mBEEF predicts that ZrTaCoSi2 (space group I-4m2) has a volume of 15.6 Å³ per atom.
r²SCAN+D3(BJ) predicts that PbZn2O3 (space group Immm) (at 2.5 GPa) has a volume of 12.2 Å³ per atom.
HSE06 predicts that YNbSe4 (space group I4_1/a) has a volume of 26.2 Å³ per atom.
SevenNet-0+D3(BJ) (machine-learned potential) predicts that ordered Hf0.5Zr0.5S1.5Se0.5 (space group Pm) has a volume of 22.2 Å³ per atom.
PBEsol predicts that YTaN2 (space group P63/mmc) has a volume of 11.8 Å³ per atom.
r²SCAN+D3(BJ) predicts that C8H10 (space group P2_1/c) (under 2 GPa pressure) has a volume of 7.4 Å³ per atom. In experiments on C8H10 (P21/c) at ambient pressure, the volume is 9.18 Å³/atom (160 K, diffraction).
r2SCAN gives ZrTiPt2Si2 (space group P-4m2) a volume of 17.9 Å³ per atom.
PET-MAD-S 1.6 (machine-learned potential) predicts that Mg2GaSbN4 (space group Pmc2_1) has a volume of 13.0 Å³ per atom.
HSE06 gives BaCu2TiS4 (space group I222) (at 1.5 GPa) a volume of 22.1 Å³ per atom.
HSE06 predicts that WN2 (space group R-3m) has a volume of 9.6 Å³ per atom.
PBEsol gives MnFePtCo (space group Imm2) a volume of 11.9 Å³ per atom.
rVV10 gives C7H9N (space group Fdd2) (under 2 GPa pressure) a volume of 8.0 Å³ per atom. In the lab, C7H9N (Fdd2) at ambient pressure shows a volume of 9.48 Å³/atom (120 K, diffraction).